DFT results

When rock-salt MgSe (space group Fm$\bar{3}$m) (uniaxial ε_[001] = +2.4%, ε$_⊥$ = 0) is calculated with GLLB-SC, the theoretical minimum vertical band gap is 4.369 eV. Experiment gives unstrained MgSe (zincblende, F-43m) a band gap of 4.0 eV. When triclinic BeAl$_2$Te$_3$Se (space group P1) (-1.5% [100] uniaxial strain) is calculated with GGA-PBEsol, the theoretical minimum vertical band gap is 1.526 eV. When Ca2NH (space group P-3m1) is calculated with HSE06, the theoretical minimum vertical band gap is 2.730 eV. When monoclinic SrZrP$_2$O$_8$ (space group C2/m) is calculated with LDA, the theoretical minimum vertical band gap is 4.158 eV. When triclinic Zn$_2$SnSiSbP$_3$ (space group P1) is calculated with SCAN0, the theoretical minimum vertical band gap is 2.233 eV. We ran HSE06 on rhombohedral MgGeO$_3$ (space group R32) and found that its theoretical minimum vertical band gap is 5.123 eV. Experimentally, MgGeO3 (Pbca) has an optical gap of 5.68 eV (polycrystal, 295 K, diffuse reflectance). When tetragonal GeS$_2$ (space group I$\bar{4}$2d) (at p = 6 GPa) is calculated with GW (G0W0@PBE), the theoretical minimum vertical band gap is 3.186 eV. When tetragonal KLi$_2$SbS$_4$ (space group I$\bar{4}$2m) is calculated with v2-sregTM, the theoretical minimum vertical band gap is 2.432 eV. We ran evGW0@r2SCAN on diamond (C) ([001]–[110] shear strain: +3.38%) and found that its theoretical minimum vertical band gap is 7.051 eV. Experiment gives unstrained C (diamond, Fd-3m) a smallest direct gap of 7.3 eV (298 K). When rhombohedral Mg$_2$CdZn$_2$Te$_5$ (space group R3m) is calculated with r²SCAN, the theoretical minimum vertical band gap is 1.705 eV. We ran GGA-PBEsol on Sr4SnTe5 (space group I4/mmm) (-0.75% uniaxial strain along [001]) and found that its theoretical minimum vertical band gap is 0.826 eV. When rhombohedral MgHg$_3$SeTe$_3$ (space group R3m) is calculated with HSE06, the theoretical minimum vertical band gap is 0.425 eV. When Be2HgZnTe4 (space group Pmm2) is calculated with HSE06, the theoretical minimum vertical band gap is 2.132 eV. When AlSb (space group F-43m) (+1.5% shear strain between [110] and [001]) is calculated with evGW0@r2SCAN, the theoretical minimum vertical band gap is 2.534 eV. Measurements on unstrained AlSb (zincblende, F-43m) find a smallest direct gap of 2.39 eV (at zone centre, extrapolated to 0 K). We ran revPBE0 on cubic MgScIrSn (space group F$\bar{4}$3m) and found that its theoretical minimum vertical band gap is 2.130 eV. We ran r²SCAN on R-Nb2O5 (space group C2/m) and found that its theoretical minimum vertical band gap is 3.357 eV. Experiment gives Nb2O5 (orthorhombic, Pbam) a band gap of 3.5 eV.